Simulation summary

* Pt7PdGeSi7 (Pm), uniaxial strain ε = +1.5% along [001]: GGA-PBEsol atomic volume 15.1 Å3/atom
* GaAl2As3 (P3m1), -1.2% (0001) biaxial strain: GFN1-xTB (tight binding) atomic volume 22.1 Å3/atom
* ordered HfSn0.5Ge0.5O4 (Immm), uniaxial strain ε = -2.4% along [100]: GGA-PBEsol atomic volume 11.5 Å3/atom
* ordered Ge0.5625Si0.4375 (P3m1): GGA-PBE atomic volume 22.1 Å3/atom
* Hg3Zn2S3Se2 (R3m): SevenNet-l3i5 (machine-learned potential) atomic volume 25.7 Å3/atom
* Sn3PtS8 (R-3m): GGA-PBE atomic volume 23.7 Å3/atom
* La2MgTl (Fm-3m): GGA-PBEsol atomic volume 29.8 Å3/atom
* ordered NbAs0.5P0.5 (Cm): PET-OMAD-S (machine-learned potential) atomic volume 16.4 Å3/atom
* B1 lead(II) telluride, uniaxial strain ε = -1% along [001]: GFN1-xTB (tight binding) atomic volume 29.8 Å3/atom [experiment: unstrained PbTe (Fm-3m): volume = 33.36 Å³/atom (120 K, diffraction)]
* Zn3Al2Ge3N8 (Pm), uniaxial strain ε = -1.6% along [100]: GGA-PBEsol atomic volume 11.4 Å3/atom
* Zr2VRu3Si3 (Amm2): GGA-PBEsol atomic volume 14.8 Å3/atom
* L12 Pt3Mn (Pm-3m): DFT-LDA atomic volume 14.2 Å3/atom [experiment: volume = 14.80 Å³/atom (diffraction)]